Mg1 O2 Zn1 (#31) | hybrid DFT (HSE06) | calculated electronic band gap: 3.46 eV [experiment: Mg1 O2 Zn1 (alloy, P63mc): band gap 4.5 eV (film)]
Mo1 O5 Zr1 (#107) | LAK | calculated electronic band gap: 1.34 eV
Cl2 Cs1 I1 (#166), +4.5% shear strain between [0001] and [1-100] | GW (G0W0@PBE) | calculated electronic band gap: 4.40 eV
S4 V1 W1 (#187), +1% biaxial strain in the (0001) plane | hybrid DFT (HSE06) | calculated electronic band gap: 0.00 eV
2H-WS2 | optB88-vdW | calculated electronic band gap: 0.99 eV [experiment: band gap 1.4 eV (bulk, indirect)]
LiZn2InS4 (I-42m), at 0.5 GPa | HSE06@PBE | calculated electronic band gap: 3.06 eV
Al1 P1 (#216), on the lattice of AlAs | HSE06@PBE | calculated electronic band gap: 2.47 eV [experiment: unstrained Al1 P1 (sphalerite, F-43m): band gap 2.5 eV (298 K)]
Co8GeN (P-42m) | DFT (LDA) | calculated electronic band gap: 0.00 eV
thortveitite (Sc2Si2O7) | DFT (LDA) | calculated electronic band gap: 4.21 eV
Sr2HfZrO6 (P4/mmm) | DFT (LDA) | calculated electronic band gap: 3.45 eV
Ge1 O4 Si1 (#65), +2% uniaxial strain along [001], other dimensions held | DFT (PBEsol) | calculated electronic band gap: 2.55 eV
Cr3 O1 (#163), -1.2% uniaxial strain along [0001] | DFT (PBEsol) | calculated electronic band gap: 0.00 eV
Mg2 O3 Zn1 (#164), -2% biaxial strain in the (0001) plane | GW (G0W0@PBE) | calculated electronic band gap: 5.73 eV
Al1 In3 P3 Sb1 (#160) | MS2 | calculated electronic band gap: 0.64 eV
Mo1 Se4 W1, isolated sheet | GFN1-xTB (tight binding) | calculated electronic band gap: 1.64 eV
Mg1 O4 Zn3 (#38), -1.2% uniaxial strain along [010] | HSE06@PBE | calculated electronic band gap: 2.98 eV [experiment: Mg0.25Zn0.75O (alloy, wurtzite, P63mc): band gap 3.8 eV (film, 300 K, optical absorption)]